Hf2Zn3 (I4/mmm) | r²SCAN | middle principal plasma frequency normalised by the highest: 1 | solar absorptance of a flat surface: 40 % | visible light transmittance of a film 10 nm thick: 31 % | plasmonic FOM (−Re ε/Im ε) at 633 nm: 0.29 | R(633 nm): 57 % | reflectance contrast between polarisations at 633 nm: 7 points
stoiberite (Cu5V2O10) | r2SCAN+U | average volume per atom: 11.6 Å³ per atom [measured: volume 11.50 Å³/atom (diffraction)]
ScSbSe (P4/nmm) | r2SCAN+rVV10 | average volume per atom: 23.9 Å³ per atom
BiScO3 (R3c) | HSE06 | calculated band gap: 4.29 eV